How well do first-principles methods describe CeMoBO6 (P21/c)?

Volume: calculated: r²SCAN+U 12.71 Å³/atom | measured: 12.64 Å³/atom (173 K, diffraction)